Formula	experiment	Functional	Volume [Å³ per atom]
antifluorite diiridium phosphide	volume = 14.19 Å³/atom (diffraction)	DFT-PBEsol	14